Computed values

When orthorhombic GeSc2SeTe3 (Imm2, No. 44) (+4.5% biaxial strain in the (100) plane) is calculated with r2SCAN, the atomic volume is 30 Å³/atom.
When anatase TiO2 (at 3 GPa) is calculated with PBE, the atomic volume is 12 Å³/atom. In experiments on TiO2 (I41/amd) at ambient pressure, the volume is 11.37 Å³/atom (298 K, diffraction).
We ran PBE on cubic AgCl (F-43m, No. 216) and found that its atomic volume is 28 Å³/atom. Experimentally, AgCl (Fm-3m) has a volume of 21.33 Å³/atom (diffraction).
We ran PET-OMAD-S (machine-learned potential) on eta-AuSn4 (Ccce, No. 68) (-0.8% biaxial strain in the (010) plane) and found that its atomic volume is 25 Å³/atom. Measurements on unstrained AuSn4 (Aea2) find a volume of 24.84 Å³/atom (diffraction).
When orthorhombic HfSnS4 (Cmmm, No. 65) (+1.5% uniaxial strain along [100]) is calculated with PET-OMAD-S (machine-learned potential), the atomic volume is 23 Å³/atom.
When Cu4SiCO6 (C2) is calculated with PET-OMat-S (machine-learned potential), the atomic volume is 15 Å³/atom.
We ran r2SCAN on rhombohedral HfZr2NbN4 (R3m, No. 160) (-1.5% uniaxial strain along [0001]) and found that its atomic volume is 12 Å³/atom.
We ran PET-OMat-S (machine-learned potential) on cubic MgNiCr4O8 (F-43m, No. 216) (+3.6% biaxial strain in the (111) plane) and found that its atomic volume is 11 Å³/atom.
We ran vdW-DF-cx on HfZrSe3S3 (Pm) and found that its atomic volume is 22 Å³/atom.
When rhombohedral AgCuNiSn (R3m, No. 160) is calculated with r2SCAN+rVV10, the atomic volume is 15 Å³/atom.
We ran PBE on RbZn2BO3Br2 (R32) and found that its atomic volume is 24 Å³/atom.
We ran PBE+D3(BJ) on zinc blende MgS (+0.75% uniaxial strain along [111]) and found that its atomic volume is 22 Å³/atom. Measurements on unstrained MgS (Fm-3m) find a volume of 17.61 Å³/atom (diffraction).